We ran PBE+D3(BJ) on Fe<sub>4</sub>AsPCl<sub>2</sub> [P4mm] (under biaxial strain of +2% in the (001) plane) and found that its volume per atom is 17.4 Å3/atom.
We ran GW (G₀W₀@PBEsol) on K2Se [Fm-3m] (on the lattice of K2Te) and found that its calculated direct band gap is 3.106 eV.
When ZrRuN<sub>2</sub> [R-3m] (+3% axial strain in the [11-20] direction) is calculated with GGA-PBEsol, the energy relative to the unstrained structure is 13.48 meV/atom and the σ<sub>uniaxial</sub> (tensile > 0) is 14.02 GPa.
We ran GGA-PBE on GeHf<sub>2</sub>O<sub>6</sub> [C222] (under biaxial strain of +1.5% in the (100) plane) and found that its distance from Ge to its farthest first-shell neighbor is 1.762 Å and its ε<sub>⊥</sub> (normal to the (100) plane) is -2.056 %.
We ran GGA-PBEsol on Ti2CN [R-3m] (at 2.5 GPa) and found that its lattice parameter a is 2.994 Å, its cell parameter along the c axis is 14.69 Å, its density is 5.318 g cm⁻³, its average nearest-neighbor distance ⟨d<sub>NN</sub>⟩ is 2.117 Å, its shortest Ti–neighbor distance in the first coordination shell is 2.115 Å and its distance from Ti to its farthest first-shell neighbor is 2.122 Å.
We ran DFT-LDA on ZrSe<sub>2</sub> [P2<sub>1</sub>/c] and found that its Debye temperature from elastic constants is 260.8 K.
When Sr2AlBiO6 [P4/mmm] is calculated with GGA-PBE, the volume per atom is 13.5 Å3/atom.
When CdSnS<sub>2</sub> [P4mm] is calculated with DFT-LDA (remark: doubtful: it includes the strain energy of another functional's geometry), the heat of formation is -0.31 eV atom⁻¹.
When Ga2AlPAs2 [Imm2] is calculated with GGA-PBEsol, the minimum optical phonon frequency ω<sub>min</sub> at the Γ point (imaginary modes negative) is 70.44 cm^-1.
We ran GLLB-SC on P-AuBr and found that its harmonic average of the effective mass of holes over crystal directions is 0.742 m0.
We ran GGA-PBE on ScCoSi [Pnma] and found that its heat of formation is -0.84 eV atom⁻¹.
We ran GGA-PBEsol on stishovite (SiO2) [P42/mnm] (+2.25% shear strain between [110] and [001]) (remark: doubtful: differences from other cells or methods may come from unequal k-meshes, smearings or other settings; without LO-TO splitting) and found that its top zone-centre optical mode is 926 cm^-1. Experiment gives unstrained SiO2 (P42/mnm) a highest zone-centre phonon of 966.2 cm⁻¹ (Raman).
When TaNbN [P4/nmm] is calculated with PET-MAD-S 1.6 (machine-learned potential), the volume per atom is 13.0 Å3/atom.
When In<sub>2</sub>Ge<sub>2</sub>O<sub>7</sub> [Fd-3m] (under biaxial strain of +3.6% in the (001) plane) is calculated with HSE06@PBE, the calculated direct band gap is 2.305 eV. Experiment gives unstrained In2Ge2O7 (C2/m) a band gap of 4.43 eV.
When Sn<sub>3</sub>CGe<sub>2</sub> [I-4m2] is calculated with GGA-PBEsol, the volume per atom is 23.8 Å3/atom.
When Cu<sub>2</sub>AgIn [F-43m] is calculated with vdW-DF-C09, the electronic density of states near the Fermi level (within about 0.2 eV) is 0.260 states/eV per atom, the ⟨v<sub>F</sub>⟩ is 13.07 10⁵ m/s, the VRH shear modulus G is 20.22 GPa, the isotropic Young's modulus in the Voigt–Reuss–Hill (VRH) scheme is 57.71 GPa, the elastic constant C<sub>11</sub> is 134.1 GPa and the elastic constant C<sub>12</sub> is 130.3 GPa.